Computed values

Formula & Space group & System & Functional & Remark & Result & measured \\
\hline
titanium dioxide(B) & C2/m, no. 12 & under uniaxial strain of -1% in the [010] direction & DFT-PBEsol & - & energy relative to the unstrained cell 0.991 meV/atom; uniaxial stress, positive in tension -2.423 GPa & - \\
HfPtS2Se2 & Pm & - & PBE+D3(BJ) & doubtful & static dielectric constant 21.4 & - \\
As & Pm-3m & - & PBE+D3(BJ) & - & theoretical band gap 0.00 eV & As (amorphous): band gap 1.18 eV (300 K) \\
SnGeO4 & - & sheet, +1.6% uniaxial strain along a shortest lattice vector & DFT-HSE06 & - & electron affinity 5.13 eV & - \\
Ba2RuNbO6 & P4/mmm & - & MACE-MPA-0 (machine-learned potential) & - & elastic constant C44 76.66 GPa & - \\
In$_{2}$GaN$_{3}$ & Cm, no. 8 & - & GFN1-xTB (tight binding) & - & volume 15.7 Å³ per atom & - \\
ordered Zn$_{0.8}$Hg$_{0.2}$Te & Imm2, no. 44 & - & Stillinger-Weber (force field) & - & lowest optical phonon at the zone centre (negative if imaginary) 40.29 cm⁻¹ & - \\
TaIrCo$_{2}$ & P4/mmm, no. 123 & - & DFT-r2SCAN & - & formation energy -0.31 eV per atom & - \\
HfPtS$_{2}$Te$_{2}$ & - & free-standing 2D crystal, uniaxial Δa/a$_{0}$ = +1.5% at fixed transverse dimensions, with a the shortest lattice vector & DFT-PBE & - & work function 4.60 eV & - \\
PbSi$_{4}$Ge$_{5}$ & I-4m2, no. 119 & - & DFT-PBEsol & doubtful & density of states within about 0.2 eV of the Fermi level 0.066 states/eV per atom & - \\
HgZn$_{3}$Se$_{2}$Te$_{2}$ & P3m1, no. 156 & +3% (0001) biaxial strain & PBEsol+D3(BJ) & - & volume 27.6 Å³ per atom & - \\
rhombohedral GeSe & R3m & - & DFT-r2SCAN & - & lowest optical phonon at the zone centre (negative if imaginary) 121.1 cm⁻¹ & - \\
MnFe$_{2}$Co$_{4}$Ni$_{5}$ & Pmmm, no. 47 & under uniaxial strain of +3.6% in the [001] direction & MACE-MPA-0 (machine-learned potential) & - & energy relative to the unstrained cell 6.716 meV/atom; uniaxial stress, positive in tension 5.632 GPa & - \\
ordered Cd$_{0.5}$Zn$_{0.5}$Te & P3m1, no. 156 & - & PBE+D3(BJ) & - & hole mass (harmonic mean over directions) 0.201 m_e & - \\
Cd4S2TeSe & P-4m2 & - & Stillinger-Weber (force field) & - & volume 27.6 Å³ per atom & - \\
B2 AuLu & Pm-3m, no. 221 & - & SevenNet-l3i5 (machine-learned potential) & - & volume 22.1 Å³ per atom & volume 21.35 Å³/atom (diffraction) \\
VMnFe$_{4}$ & P-6m2, no. 187 & - & DFT-PBEsol & doubtful: the average over energy may be far from the value at the Fermi level itself, and can even change the other way & density of states within about 0.4 eV of the Fermi level 1.394 states/eV per atom; spin polarisation near the Fermi level 0.64 % & - \\
ordered Sn$_{0.5}$Si$_{0.5}$O$_{2}$ & Cmmm, no. 65 & under uniaxial strain of -0.5% in the [001] direction & DFT-PBE & - & static dielectric constant 13.7 & - \\
CoCu & Cmmm, no. 65 & - & DFT-PBEsol & - & longest distance from Cu to its first shell of neighbours 2.901 Å & - \\
ordered ZnS$_{0.75}$Se$_{0.25}$ & P3m1, no. 156 & - & DFT (LDA) & - & volume 19.5 Å³ per atom & - \\
rock-salt cerium monocarbide & - & in the CeN lattice & DFT-PBEsol & - & density of states within about 0.2 eV of the Fermi level 0.928 states/eV per atom & - \\
β-quartz silica & - & under uniaxial strain of +0.5% in the [1-100] direction & AM05 & doubtful & hole mass (harmonic mean over directions) 2.987 m_e & - \\
NdVO$_{3}$ & Pm-3m, no. 221 & - & DFT-PBEsol & - & density of states within about 0.2 eV of the Fermi level 1.520 states/eV per atom; spin polarisation near the Fermi level 73.94 %; largest spin moment on one atom 3.169 μB & - \\
Pt3Cu & Pmmm & at 2.5 GPa & DFT-PBE & without LO-TO splitting & highest zone-center phonon 197 cm⁻¹ & - \\